| formula | symmetry | system | theory | mean atomic volume [A^3/atom] | observed |
|---|---|---|---|---|---|
| CaScGe | Pnma | - | DFT-r2SCAN | 24.4 | - |
| Ru2TcRe3B9 | P3m1 | - | DFT-r2SCAN | 9.5 | - |
| HgKCsGe | Pnma | - | r2SCAN+rVV10 | 36.3 | - |
| CaIrO3-type gallium oxide | - | spin polarization neglected | r2SCAN+U | 9.2 | Ga2O3 (C2/m): volume = 10.44 Å³/atom (273 K, diffraction) |